Q: What does r2SCAN give for Cu<sub>5</sub>Ag<sub>2</sub> (C2/m)?
A: The average volume per atom is 13.2 Å³ per atom.

Q: What does r2SCAN give for Mg6ZnIn2 (P-62m)?
A: The average volume per atom is 21.4 Å³ per atom.

Task: estimate the r2SCAN result for Mg4Au3As (R-3m).
Answer: average volume per atom 18.1 Å³ per atom

Q: What does r2SCAN give for Zr<sub>5</sub>Al (Cm)?
A: The average volume per atom is 22.1 Å³ per atom.

Q: What does r2SCAN give for LuNiB4 (Pbam)?
A: The average volume per atom is 9.2 Å³ per atom.

Task: estimate the r2SCAN result for Zr<sub>2</sub>Mn<sub>3</sub>Sn (P6<sub>3</sub>/mmc).
Answer: average volume per atom 18.4 Å³ per atom

In experiments on SrFeSn(PO4)3 (R-3), the volume is 12.94 Å³/atom (diffraction).
Q: What does r²SCAN+U give for SrFeSn(PO<sub>4</sub>)<sub>3</sub> (R-3)?
A: The average volume per atom is 13.1 Å³ per atom.

Task: estimate the r2SCAN result for Y<sub>2</sub>Pt<sub>2</sub>In (Cmmm).
Answer: average volume per atom 22.8 Å³ per atom

Q: What does r²SCAN+U give for Ba<sub>2</sub>MnSi<sub>2</sub>O<sub>7</sub> (P4<sub>2</sub>/mnm)?
A: The average volume per atom is 15.7 Å³ per atom.

Task: estimate the r²SCAN+rVV10 result for Cs<sub>2</sub>TlAsCl<sub>6</sub> (P2<sub>1</sub>/c).
Answer: average volume per atom 32.1 Å³ per atom

Q: What does r2SCAN give for LaCuAl5 (P4/mmm)?
A: The average volume per atom is 19.1 Å³ per atom.

Task: estimate the r2SCAN result for ordered Cu<sub>2</sub>Hg<sub>0.6</sub>Zn<sub>0.4</sub>SnS<sub>4</sub> (C2).
Answer: average volume per atom 20.7 Å³ per atom

Task: estimate the r²SCAN+rVV10 result for Au2Se (P4/nmm).
Answer: average volume per atom 24.0 Å³ per atom

Task: estimate the r2SCAN result for Fe<sub>2</sub>Pd<sub>6</sub>Al (Fmmm).
Answer: average volume per atom 14.3 Å³ per atom

Q: What does r2SCAN give for YPd<sub>4</sub>Al<sub>3</sub> (R-3m)?
A: The average volume per atom is 16.7 Å³ per atom.

Task: estimate the r²SCAN+rVV10 result for Tl2TmNpSe4 (P2/m).
Answer: average volume per atom 28.9 Å³ per atom